| compound | space group | case | expt. | method | result |
|---|---|---|---|---|---|
| hcp cobalt | #194 | - | volume 11.08 Å³/atom (diffraction) | DFT-PBEsol | atomic volume 10.3 Å³ per atom |
| SnSi5C6 | P3m1 | In substituting for Si (site 5 of 5), 1 in 15 | - | DFT-PBE | substitutional energy 3.25 eV |